Simulation summary

- Al5PAs4 in R3m, no. 160: PET-OMat-S (machine-learned potential) K_0 70 GPa
- niobium pentoxide (Nb2O5) in I4/mmm, no. 139: DFT-PBEsol (remark: doubtful) volume 18.7 Å³ per atom [experiment: Nb2O5 (C2/c): volume = 11.91 Å³/atom (diffraction)]
- hafnium monosilicide (HfSi) in Cmmm, no. 65: DFT (LDA) volume 16.6 Å³ per atom [experiment: HfSi (Pnma): volume = 16.97 Å³/atom (diffraction)]
- fcc cobalt: LDA+SOC D(E) averaged from about 0.2 eV below to about 0.2 eV above E_F 1.172 states/eV per atom, Fermi velocity averaged over the Fermi surface 3.584 10⁵ m/s, maximum site-projected spin moment 1.628 Bohr magnetons [experiment: Co (cubic close-packed (fcc), nanocrystalline, Fm-3m): ordered moment = 1.8 μB (film, 21.6 nm, for Co, 300 K, SQUID magnetometry)]
- SnReS3Se in P3m1, no. 156, [0001] axis strained uniaxially by +2.4%: SCAN D(E) averaged from about 0.2 eV below to about 0.2 eV above E_F 0.425 states/eV per atom
- Na2ZnGeO4 in C2221, no. 20: HSE06@PBE calculated smallest direct gap 4.562 eV
- wurtzite ZnS in P63mc, -0.8% biaxial strain in the (0001) plane: WC volume 19.5 Å³ per atom [experiment: unstrained ZnS (P63mc): volume = 19.81 Å³/atom (diffraction)]
- PbSi7C4Ge4 in P3m1: GFN1-xTB (tight binding) D(E) averaged from about 0.4 eV below to about 0.4 eV above E_F 0.301 states/eV per atom
- Sr2BiTaO6 in Amm2, no. 38, at 4.5 GPa: DFT-PBE calculated smallest direct gap 1.896 eV
- ScIn2AlN4 in P-42m, on the lattice of ScGa2AlN4: DFT-PBE (remark: without LO-TO splitting) highest-frequency Γ mode without LO–TO splitting 758 cm^-1
- 8H-silicon carbide, (0001) in-plane biaxial strain of +2%: MEAM (force field) strain energy E_s 13.79 meV per atom, mean in-plane normal stress in the tension-positive convention 10.38 GPa
- trigonal barium disilicide in P-3m1, no. 164: DFT-PBEsol stiffness matrix element C13 35.10 GPa, stiffness matrix element C33 75.90 GPa, stiffness matrix element C44 52.35 GPa, polycrystalline Poisson's ratio ν (Hill average) 0.227, polycrystalline longitudinal sound velocity 4.982 km/s, transverse elastic wave velocity in the polycrystal 2.961 km/s [experiment: BaSi2 (Pnma): longitudinal speed of sound = 4.1 km/s (measured sound velocity)]
- TaWNbAsP2 in Cm, no. 8: SCAN (remark: doubtful: it includes the strain energy of another functional's geometry) heat of formation -0.62 eV/atom
- W2Se3S in Cm, no. 8: rev-vdW-DF2 volume 20.1 Å³ per atom
- B2 PdCu: rVV10 volume 14.0 Å³ per atom [experiment: volume = 13.34 Å³/atom (diffraction)]
- La2InGaO6 in R3, no. 146: DFT-HSE06 calculated electronic band gap 4.83 eV